compound; space group; case; theory; remark; calculated minimum direct energy gap [eV]; expt.
AsClGe₃S₂Sn; Pm; isolated sheet, 1-layer; LDA; doubtful: the gap is so narrow that the bands may be crossed or inverted; 0.560; -
ordered ZnS₀.₅Se₀.₅(101̄0) surface; P6₃mc; thickness t = 13.4 Å; PBEsol; -; 1.529; -
ordered WSe₀.₅Te₁.₅; C2/m; -; LDA; -; 0.955; -
cotunnite (lead chloride); Pnma; (010) face, thickness t = 9.0 Å; r2SCAN; -; 4.018; bulk PbCl2 (orthorhombic, Pnma): band gap = 4.86 eV (5 K, from n=1 and n=2 excitons, assumed hydrogenic, exciton series)
α-cristobalite silica; -; -; HSEsol; -; 7.285; SiO2 (P42/mnm): optical gap = 8.75 eV (single crystal, 290 K, optical absorption threshold)
rhombohedral germanium selenide; -; -; HSE06; -; 0.674; GeSe (Pnma): smallest direct gap = 1.15 eV (single crystal, room-temperature absorption)
ordered InP₀.₄As₀.₂Sb₀.₄(112̄0) surface; R3m; thickness t = 4.4 Å; r2SCAN; -; 1.921; -
PtS₄Sn; P2/m; isolated sheet, 2 monolayers; HSE06@PBE; -; 2.184; -
HgS₂SeZn₂(100) surface; Imm2; thickness t = 5.9 Å; PBEsol; -; 1.642; -
ordered NbAs₀.₅P₀.₅(010) surface; Imm2; thickness t = 3.4 Å; optB88-vdW; doubtful: the gap is so narrow that the bands may be crossed or inverted; 0.090; -
InTe; R3m; sheet, 2 layers; PBE+D3(BJ); -; 1.098; InTe (P63/mmc): band gap = 2.1 eV (film, 1 layer, scanning tunnelling spectroscopy)
ordered Hf₀.₅Zr₀.₅NCl; C2/m; isolated sheet, 2 monolayers; rev-vdW-DF2; -; 2.331; -
ordered Hf₀.₅Zr₀.₅O₂(010) surface; P2₁/m; thickness t = 5.4 Å; HSE06@PBE; -; 5.110; -
copper diphosphide; P2₁/c; -; PBE; -; 0.846; -
ScInN2; I41/amd; -; WC; -; 1.786; -
AlInS₃; P6₃/mmc; -; HSE06@PBE; -; 2.378; -
AsO₆PbSb; P312; -; PBEsol; -; 2.395; -
In2AlP3; Cc; (010) surface, 10.5 Å film; HSE06@PBE; -; 2.179; -
wurtzite gallium arsenide(112̄0) surface; -; thickness t = 10.2 Å; PBE; -; 1.128; bulk GaAs (zincblende, F-43m): band gap = 1.43 eV
Hg2ZnTe3; Imm2; (010) surface, 6.9 Å film; HSEsol; -; 1.599; -
theta-alumina(110) surface; C2/m; thickness t = 8.6 Å; HSE06@PBE; -; 5.008; bulk Al2O3 (α, R-3c): band gap = 8.8 eV (direct)
rock-salt lead telluride(110) surface; -; thickness t = 9.1 Å; revPBE; -; 0.992; bulk PbTe (rocksalt, Fm-3m): smallest direct gap = 0.32 eV (300 K)
cesium tin(IV) iodide double perovskite(111) surface; -; thickness t = 20.0 Å; HSE03; -; 0.766; -
ordered AlP₀.₅Sb₀.₅(112̄0) surface; R3m; thickness t = 18.5 Å; PBE; -; 0.847; -
Ge2N2O; Cmc21; (010) surface, 8.8 Å film; HSE06@PBE; -; 2.897; -
CuPt-ordered In₀.₅Ga₀.₅As(112̄0) surface; R3m; thickness t = 4.2 Å; HSEsol; -; 2.364; In0.5Ga0.5As (alloy, F-43m): band gap = 0.72 eV (polycrystal, 300 K, direct, n = 5e16 to 2.5e18 cm-3, photoconductivity)
4H-Ge; P63/mmc; (0001) surface, 6.7 Å film, hydrogen-capped; r2SCAN; -; 1.022; -
aragonite-type lead carbonate(010) surface; -; thickness t = 7.7 Å; HSE06@PBE; -; 5.133; bulk PbCO3 (Pnma): band gap = 4.4 eV
ZrTiO4; P21/m; (010) surface, 7.7 Å film; PBEsol; -; 3.789; bulk ZrTiO4 (alloy, Pbcn): band gap = 3.65 eV (diffuse reflectance at room temperature)
HfO₄Sn; Cmmm; -; HSE06@PBE; -; 4.197; -
α-germanium monosulfide; -; isolated sheet, 3 monolayers; HSE06@PBE; -; 2.031; bulk GeS (Pnma): smallest direct gap = 1.59 eV (single crystal, 295 K, photoreflectance)
magnesium silicon nitride(112̄0) surface; P3m1; thickness t = 9.3 Å; r2SCAN; -; 2.161; MgSiN2 (Pna21): smallest direct gap = 6.35 eV (film, optical transmittance)